{"compound": "Ti2RuAl intermetallic", "space_group": "P4/mmm", "method": "GGA-PBE", "remark": "doubtful: it includes the strain energy of another functional's geometry", "ΔH_f [eV per atom]": -0.49}
{"compound": "ZrTi2N3 (zirconium titanium nitride)", "space_group": "I4/mmm", "method": "PET-OMAD-S (machine-learned potential)", "ΔH_f [eV per atom]": -1.91}
{"compound": "MoTiN2 (molybdenum titanium nitride)", "space_group": "P-6m2", "method": "GGA-PBE", "remark": "doubtful: it includes the strain energy of another functional's geometry", "ΔH_f [eV per atom]": -0.97}
{"compound": "Ni3Sc2S2 (nickel scandium sulfide)", "space_group": "R-3m", "method": "DFT-LDA", "ΔH_f [eV per atom]": -0.97}
{"compound": "LaAuSn intermetallic", "space_group": "P63mc", "method": "SevenNet-0 (machine-learned potential)", "ΔH_f [eV per atom]": -0.88}
{"compound": "trititanium aluminide", "space_group": "P63/mmc", "method": "GGA-PBEsol", "ΔH_f [eV per atom]": -0.29, "experiment": "formation enthalpy = -96 kJ/mol"}
{"compound": "LaRuSi3 (lanthanum ruthenium silicide)", "space_group": "I4mm", "method": "GGA-PBE", "ΔH_f [eV per atom]": -0.69}
{"compound": "AuAg2Ga intermetallic", "space_group": "P-6m2", "method": "GGA-PBEsol", "ΔH_f [eV per atom]": -0.05}
{"compound": "ZrTaB2", "space_group": "P4/mmm", "method": "GGA-PBEsol", "ΔH_f [eV per atom]": -0.55}
{"compound": "ZrTaAl2 intermetallic", "space_group": "P4/mmm", "method": "DFT-LDA", "ΔH_f [eV per atom]": -0.33}
{"compound": "Cu3Ir intermetallic", "space_group": "Pm-3m", "method": "RPBE", "remark": "doubtful: it includes the strain energy of another functional's geometry", "ΔH_f [eV per atom]": 0.16}
{"compound": "HfTa2C3 (hafnium tantalum carbide)", "space_group": "P-3m1", "method": "AM05", "ΔH_f [eV per atom]": -0.80}
{"compound": "TiTaMo2 intermetallic", "space_group": "Fm-3m", "method": "WC", "remark": "doubtful: it includes the strain energy of another functional's geometry", "ΔH_f [eV per atom]": -0.12}
{"compound": "ordered Sc0.5Al0.5N", "space_group": "R3m", "method": "PET-OMat-S (machine-learned potential)", "ΔH_f [eV per atom]": -1.44}
{"compound": "ordered AgAl0.5In0.5Te2", "space_group": "I-4", "method": "DFT-LDA", "ΔH_f [eV per atom]": -0.23}
{"compound": "In4SbN3", "space_group": "P-43m", "method": "GGA-PBEsol", "ΔH_f [eV per atom]": 0.28}
{"compound": "MgLi2O2 (magnesium lithium oxide)", "space_group": "P-3m1", "method": "PBE+D4", "ΔH_f [eV per atom]": -2.26}
{"compound": "TiMoN (titanium molybdenum nitride)", "space_group": "I41md", "method": "GGA-PBEsol", "ΔH_f [eV per atom]": -0.96}
{"compound": "WPdSi (tungsten palladium silicide)", "space_group": "F-43m", "method": "GGA-PBEsol", "ΔH_f [eV per atom]": 0.52}
{"compound": "InAl2As2Sb", "space_group": "I-4m2", "method": "GGA-PBEsol", "ΔH_f [eV per atom]": -0.22}
{"compound": "Al3BN2P2", "space_group": "P-4m2", "method": "MACE-MPA-0+D3(BJ) (machine-learned potential)", "ΔH_f [eV per atom]": -0.84}
{"compound": "SnSi3", "space_group": "R3m", "method": "PET-MAD-S 1.6 (machine-learned potential)", "ΔH_f [eV per atom]": 0.14}
{"compound": "cesium dichloroiodide", "space_group": "R-3m", "method": "GGA-PBEsol", "ΔH_f [eV per atom]": -1.26, "experiment": "formation enthalpy = -1.324 eV/atom (powder, reaction calorimetry with aqueous silver nitrate)"}
{"compound": "W2CSi", "space_group": "P-6m2", "method": "r2SCAN meta-GGA", "ΔH_f [eV per atom]": 0.02}
{"compound": "BeZnS2 (beryllium zinc sulfide)", "space_group": "P-4m2", "method": "PET-OMAD-S (machine-learned potential)", "ΔH_f [eV per atom]": -0.95}
{"compound": "CdAu5 intermetallic", "space_group": "F-43m", "method": "PBE+D3(BJ)", "remark": "doubtful: it includes the strain energy of another functional's geometry", "ΔH_f [eV per atom]": 0.05}
{"compound": "NiCuAl2 intermetallic", "space_group": "P4/mmm", "method": "GGA-PBE", "ΔH_f [eV per atom]": -0.44}
{"compound": "Zr2CN", "space_group": "P-6m2", "method": "r2SCAN meta-GGA", "ΔH_f [eV per atom]": -1.37}
{"compound": "Mg3STe2", "space_group": "I-4m2", "method": "GGA-PBEsol", "ΔH_f [eV per atom]": -0.98}
{"compound": "ordered Sc0.5In0.5N", "space_group": "P-4m2", "method": "PET-MAD-S 1.6 (machine-learned potential)", "ΔH_f [eV per atom]": -0.98}
{"compound": "palladium silicide", "space_group": "Fm-3m", "method": "r2SCAN meta-GGA", "remark": "doubtful: it includes the strain energy of another functional's geometry", "ΔH_f [eV per atom]": -0.62, "experiment": "Pd2Si (P-62m): formation enthalpy = -240.2 kJ/mol"}
{"compound": "Mg3TiB8 (magnesium titanium boride)", "space_group": "P6/mmm", "method": "r2SCAN meta-GGA", "remark": "doubtful: it includes the strain energy of another functional's geometry", "ΔH_f [eV per atom]": -0.37}